Al3GaO6 [Cm] was studied in HSE06, where its calculated electronic band gap equals 5.7 eV. As measured, Al3GaO6 (alloy, R-3c) has a band gap of 7.88 eV (film, XPS energy-loss onset).

Ca4B6O13 [I-43m] (ion: Cu, by: interstitial, directions: 1) was studied in r2SCAN (on a learned potential's structures, which DFT didn't relax again where its forces were small, with any size correction from that potential's own relaxations), where its Cu interstitial migration energy E_m equals 2.12 eV.